- CsCl-type RhFe: r2SCAN volume 13.4 Å³/atom [measured: volume = 13.41 Å³/atom (diffraction)]
- AlBa₂Ge₂(100) slab in Immm, no. 71: r2SCAN work function 1.60 eV